Simulation summary

Calculations on Co2Al5 (P63/mmc) with OFR2 yield a mean atomic volume of 13.4 A^3/atom. Experiment gives Co2Al5 (P63/mmc) a volume of 13.67 Å³/atom (diffraction).
Calculations on anti-ReO3 Cu3N with optB86b-vdW (remark: the highest polar mode's) yield a Γ-point TO mode frequency of 651 cm^-1.
Calculations on AgPd(IO3)3 (P-1) with DFT-HSE06 (remark: it relaxed far from the starting structure) yield a mean atomic volume of 16.9 A^3/atom. Measurements on it find a volume of 15.61 Å³/atom (173 K, diffraction).
With B3LYP, we obtain for gallium tin sulfide (Ga4SnS7) (Pc) (r²SCAN-relaxed geometry) a calculated energy band gap of 3.60 eV. Experimentally, it has a band gap of 3.1 eV (monoclinic).
Calculations on 2-MnP4 (P-1) with HSEsol yield an E_form of -0.26 eV/atom.
With HSE06+D3, we obtain for linnaeite (Co3S4) a local spin moment on Co of 2.39 Bohr magnetons.
Calculations on Si with r²SCAN+D3 yield a high-frequency dielectric constant ε∞ of 11.7. As measured, it has an electronic permittivity of 11.7 (from n squared).
Calculations on diopside (CaMgSi2O6) with DFT-r2SCAN yield a calculated direct band gap of 5.98 eV.
Calculations on rock-salt SrS with vdW-DF3-opt2 yield a calculated direct band gap of 2.84 eV. Experimentally, it has a smallest direct gap of 4.83 eV (NaCl structure, 2 K, at X).
Calculations on wurtzite CdS (P63mc) with r²SCAN+D4 yield a rigidity modulus μ of the isotropic aggregate of 16.4 GPa, an isotropic Young's modulus of 45.3 GPa, an aggregate Poisson's ratio of 0.379, a single-crystal elastic constant C11 of 85.5 GPa, a single-crystal elastic constant C12 of 54.2 GPa and a single-crystal elastic constant C13 of 46.7 GPa. Experimentally, it has a shear modulus of 15 GPa (hexagonal, 293 K, polycrystal average from single-crystal data), a Young's modulus of 45 GPa, a Poisson's ratio of 0.38 (hexagonal, 293 K, polycrystal average from single-crystal data), a C11 of 81.6 GPa (hexagonal, single crystal), a C12 of 58.1 GPa (hexagonal, single crystal, constant electric field) and a C13 of 45.67 GPa (wurtzite, single crystal, 300 K, adiabatic).
Calculations on tetragonal CsAuBr3 perovskite (I4/mmm) with PBE+D3 yield a cell length a of 7.740 Å and a c-axis lattice parameter of 11.393 Å. Experiment gives it a = 7.787 Å (tetragonal distorted perovskite, single crystal, 298 K, single-crystal X-ray diffraction).
Calculations on scheelite SrWO4 with vdW-DF3-opt2 yield a cell length a of 5.421 Å and a c-axis lattice parameter of 11.920 Å. As measured, it has a = 5.417, c = 11.951 Å (powder, diffraction).
Calculations on L12 ZrRh3 (Pm-3m) with revPBE yield a rigidity modulus μ of the isotropic aggregate of 108 GPa, an isotropic Young's modulus of 275 GPa, an aggregate Poisson's ratio of 0.273, a single-crystal elastic constant C11 of 304 GPa, a single-crystal elastic constant C12 of 151 GPa and a single-crystal elastic constant C13 of 151 GPa.
With vdW-DF2, we obtain for Cu3SbSe3 (Pnma) an E_form of -0.16 eV/atom. When Cu3SbSe3 (Pnma) is measured, the formation enthalpy is -164 kJ/mol, or -0.243 eV per atom (at 298 K, by electromotive force measurements).
Calculations on Magnéli phase Ti4O7 with rVV10 yield a cell length a of 5.638 Å, a lattice constant b of 6.963 Å, a c-axis lattice parameter of 7.176 Å, an interaxial angle alpha of 64.33 degrees, a lattice angle β of 71.40 degrees and an angle between the a and b axes of 75.34 degrees. Experimentally, it has a = 5.593 Å (X-ray diffraction, on the paper's own axes).
Calculations on MnPS3 (C2/m) with DFT-HSE06 yield a local spin moment on Mn of 4.46 Bohr magnetons. Experiment gives it an ordered moment of 4.43 μB (monoclinic layered, antiferromagnetic, for Mn, neutron powder diffraction).